1. orthorhombic cadmium ferrite (Imma, no. 74): r2SCAN+rVV10 largest spin moment on one atom 3.928 μB
2. CrTe (I-4m2): HSE12s (remark: not the ground state) largest spin moment on one atom 3.791 μB; vs expt.: CrTe (NiAs type, P63/mmc): ordered moment = 2.45 μB (for Cr)
3. MnS2 (P63mc), spins up-up-down-down: rev-vdW-DF2 largest spin moment on one atom 2.720 μB, energy relative to the parallel start -2.238 meV per Mn atom, density of states within about 0.4 eV of the Fermi level 0.465 states/eV per atom; vs expt.: MnS2 (pyrite, Pa-3): ordered moment = 5 μB (for Mn)
4. rhombohedral Sr8NbRuO12 (R-3, no. 148): hybrid DFT (HSE06) largest spin moment on one atom 0.831 μB
5. beta-oxygen (R-3m, no. 166), -2% (0001) biaxial strain: r2SCAN+D3(BJ) largest spin moment on one atom 0.660 μB, energy relative to the unstrained cell 0.446 meV/atom, mean in-plane stress, positive in tension -0.211 GPa
6. monoclinic CoSb2MnO6 (C2/c, no. 15): PBE+U largest spin moment on one atom 3.260 μB
7. MnSe (P-3m1), +2% biaxial strain in the (0001) plane: LDA+U largest spin moment on one atom 4.350 μB
8. tetragonal Pd9NiAg2 (P4/mmm, no. 123), -1% (001) biaxial strain: PBEsol+SOC (remark: doubtful: the k-mesh, or the interpolation on it, may be too coarse) largest spin moment on one atom 0.776 μB
9. monoclinic RbCrI3 (C2/m, no. 12): DFT (PBEsol) largest spin moment on one atom 3.405 μB
10. MgVO3 (Cmcm), -1% biaxial strain in the (010) plane: DFT (r2SCAN) largest spin moment on one atom 1.023 μB, median energy of the optical transitions 7.398 eV, energy relative to the unstrained cell 1.959 meV/atom, mean in-plane stress, positive in tension -2.159 GPa
11. rhombohedral Ca4NiSe5 (R-3m, no. 166): hybrid DFT (HSE06) largest spin moment on one atom 1.549 μB
12. tetragonal chromium(II) oxide (P4_2/mmc, no. 131), -2.4% (001) biaxial strain, out-of-plane dimension fixed: SCAN0 largest spin moment on one atom 3.467 μB
13. tetragonal Tl2MnSnTe4 (I-42m, no. 121): TPSSh largest spin moment on one atom 4.411 μB
14. NaTbS2 (R-3m): PBEsol+SOC largest spin moment on one atom 5.712 μB, largest orbital moment on one atom, in size 1.304 μB
15. Mn3WO6 (R-3): LDA+SOC (remark: not the ground state) largest spin moment on one atom 4.325 μB, largest orbital moment on one atom, in size 0.034 μB; vs expt.: Mn3WO6 (Ni3TeO6-type, R3): ordered moment = 4.2 μB (for Mn, 5 K, neutron powder diffraction)
16. monoclinic ferrous sulfate (C2/c, no. 15), same cell size and shape as CuSO4: hybrid DFT (HSE06) largest spin moment on one atom 3.704 μB; vs expt.: unstrained FeSO4 (CrVO4 type, Cmcm): ordered moment = 4.1 μB (for Fe)